Calculated properties

Fe1 Ga2 Li3 S6, 2D slab by r2SCAN+rVV10 (remark: not the ground state) → VBM depth below vacuum 6.8 eV
tungstia (WO3) in P1, triclinic, biaxially strained by -0.75% in the (001) plane by MACE-MPA-0 (machine-learned potential) (remark: doubtful) → volume per atom 17 A^3/atom; vs lab value: unstrained WO3 (P21/c): volume 13.24 Å³/atom (diffraction)
alpha-quartz germanium(IV) oxide, biaxially strained by +1.5% in the (11-20) plane by GLLB-SC (remark: doubtful) → m_h* (harmonic average over directions) 3.212 m_0
Ga2 In1 O6 Sc1 in R3, rhombohedral by GGA-PBEsol → CBM effective mass 0.30 m_0